r2SCAN predicts that copper indium sulfide (C2/m) has a cell volume per atom of 22.8 Å3/atom. When CuInS2 (I-42d) is measured, the volume is 21.04 Å³/atom (diffraction).